We ran r2SCAN with independent particles and HSE06's gap, at long wavelengths on SiPN₃ [P2₁] and found that its Δn(ω→0) in the IPA is 0.097 and its index of refraction n(λ → ∞) at the independent-particle level is 1.94.
When Gd₃As₂Te [C2/m] is calculated with r2SCAN, the average volume per atom is 27.0 Å³ per atom.
We ran r2SCAN+U on SrCaCuO3 [Imm2] and found that its maximum on-site magnetic moment is 0.54 μ_B, its magnetization is 0.00 T and its lowest energy among non-FM spin configurations, referenced to FM is -179 meV per magnetic atom.
We ran vdW-DF-cx on MoSn₂ [P6₂22] and found that its magnetic moment is 0.00 μB per atom.
We ran Boltzmann equation in r2SCAN+U on alpha-copper iodate (remark: without scattering by spins) and found that its ratio of maximum to minimum directional lattice thermal conductivity at 300 K from the Boltzmann transport equation with r2SCAN+U is 1.84, its r2SCAN+U BTE phonon thermal conductivity κph in the direction of poorest heat conduction at 300 K is 1.18 W/(m K) and its average lattice thermal conductivity at 300 K (r2SCAN+U) is 1.60 W/(m K).
We ran r2SCAN+rVV10 on In₅Te₆ [C2/m] and found that its formation energy from the elements is -0.41 eV atom⁻¹.
We ran DD-RSH-CAM with spin-orbit coupling on MgHfO₃ (magnesium hafnate) [R-3] and found that its calculated difference between the lowest direct and fundamental band gaps (E_dir − Eg) in DD-RSH-CAM is 0.00 eV.
When TiFeSb [F-43m] is calculated with vdW-DF-cx, the average volume per atom is 17.0 Å³ per atom.
When the (211) surface of Zn₄B₆O₁₃ [I-43m] is calculated with r2SCAN+rVV10, the specific surface energy is 1.53 J m-2.
When RbCuMnS₂ [Cmme] is calculated with r2SCAN, the rigidity modulus is 22 GPa and the Young's modulus E is 56 GPa.
When Ca3Ti2O7 [Cmc21] is calculated with HSE06, the formation energy from the elements is -3.23 eV atom⁻¹. As measured, it has a formation enthalpy of -3950.5 kJ/mol (298 K).
We ran r2SCAN on InGeO₃ [P-31m] and found that its rigidity modulus is 44 GPa and its Young's modulus E is 117 GPa.
We ran r2SCAN+rVV10 on Hg₃Bi₄Sb₂ [P-1] and found that its formation energy from the elements is 0.05 eV atom⁻¹.
We ran r2SCAN on Zintl phase sodium thallide and found that its mass per unit volume is 7.23 g/cm^3, its formation energy ΔEcp relative to the most competing phases is -17 meV per atom, its cohesive energy Ec is 1.75 eV atom⁻¹ and its D(EF) is 0.25 per eV per atom.
When ordered SrSe₀.₅S₀.₅ [R-3m] is calculated with HSE06, the magnetic moment is 0.00 μB per atom.
We ran HSE06 on CuGaI4 [P-42c] and found that its calculated Eg^dir is 2.73 eV.
We ran r2SCAN, from the optical spectrum on CuNbTe₂ [P2₁/m] and found that its plasma frequency of the Drude term is 2.04 eV.
We ran r2SCAN+rVV10 on the (001) surface of PbGeS₂ [Pmc2₁] (remark: may be polar) and found that its specific surface energy is 0.49 J m-2.
When grumiplucite (Bi₂HgS₄) is calculated with r2SCAN+rVV10, the calculated VBM–CBM gap is 1.29 eV. As measured, it has a band gap of 1.41 eV (powder, diffuse reflectance).
We ran PBEsol on ScTi₃N₄ [Pm-3m] and found that its minimum eigenvalue of the electron-phonon resistivity tensor ρe-ph at 300 K is 15.56 μΩ cm, its resistivity anisotropy ρ_max/ρ_min is 1.00, its resistivity due to phonon scattering at 77 K, calculated with Ziman's formula is 1.07 μΩ cm, its temperature coefficient of the phonon-limited resistivity at 300 K is 0.446 % per K, its Drude scattering time τ at 300 K is 6.6 fs and its DFT-PBEsol intraband plasma frequency is 6.88 eV. Experimentally, Ti0.75Sc0.25N (alloy, Fm-3m) has a plasma energy of 6.7 eV (film, spectroscopic ellipsometry).
When PbTi2O6 [C2/m] is calculated with HSE06, of the electrons alone, at long wavelengths, the birefringence δ is 0.149 and the optical index n is 2.359.
When the (100) surface of LuPtSi [Pnma] is calculated with r2SCAN, the work function Φ is 2.65 eV.
We ran PBEsol on Ni2GaS3 [Cc] and found that its calculated VBM–CBM gap is 0.00 eV.
When Mg₂ZnO₃ [P-3m1] is calculated with r2SCAN, the ε∞ (r2SCAN) is 3.46.